First-principles data

## orthorhombic Pd2 Ru3 Ta3 (Pmmm, no. 47), under biaxial strain of -1.5% in the (100) plane
DFT (r2SCAN) results
density of electronic states g(E) within roughly 0.2 eV on either side of the Fermi level: 0.691 states/eV per atom
E(ε) − E(0): 8.497 meV per atom
mean in-plane stress (negative in compression): -6.011 GPa

## α-cristobalite GeO2
PET-OMAD-S (machine-learned potential) results
atomic volume: 14.8 A^3/atom
experiment: GeO2 (P42/mnm): volume = 9.22 Å³/atom (diffraction)

## orthorhombic Ca2 Mo1 N4 Sr1 (Pmn2_1, no. 31), P = 8 GPa
hybrid DFT (HSE06) results
calculated min. direct gap: 3.828 eV

## O3-LiCrO2
PBEsol+U results
remark: not the ground state
electron band mass: 1.41 m_0

## rhombohedral Fe1 O3 Sb1 (R3c, no. 161)
GAM results
remark: not the ground state; doubtful
formation energy from the elements: -1.10 eV per atom

## tetragonal Fe1 Ga1 Mo1 (I4mm, no. 107)
PET-OMat-S (machine-learned potential) results
formation energy from the elements: -0.07 eV per atom

## Ta3Pd (Cmmm), at 12 GPa
DFT (r2SCAN) results
lattice constant a: 3.399 Å
cell length b: 4.362 Å
unit-cell edge length c: 8.750 Å
calculated density: 16.62 g/cc
mean nearest-neighbour (NN) spacing: 2.719 Å
smallest first-neighbour distance of tantalum: 2.703 Å

## orthorhombic Co1 Fe3 (Cmmm, no. 65)
DFT (LDA) results
density of electronic states g(E) within roughly 0.2 eV on either side of the Fermi level: 0.938 states/eV per atom
mean Fermi speed: 3.096 10⁵ m/s
electron spin polarization in an energy window around E_F: -7.96 %
max. atomic spin moment m_s: 2.399 Bohr magnetons

## monoclinic S1 Se1 Sn1 Zn1 (P2/m, no. 10)
DFT (PBEsol) results
atomic volume: 20.8 A^3/atom

## monoclinic O8 Sr3 V2 (C2, no. 5)
DFT (PBEsol) results
atomic volume: 13.9 A^3/atom
experiment: O8 Sr3 V2 (R-3m): volume = 14.10 Å³/atom (diffraction)

## LuRhH6 (R-3m)
TPSS results
calculated min. direct gap: 2.012 eV

## monoclinic Pt3 S3 Se2 Te1 (Cm, no. 8), under biaxial strain of +1.6% in the (001) plane
PET-OMat-S (machine-learned potential) results
remark: doubtful: it relaxed to a cell whose proportions differ from the given one's by over 8%
atomic volume: 23.2 A^3/atom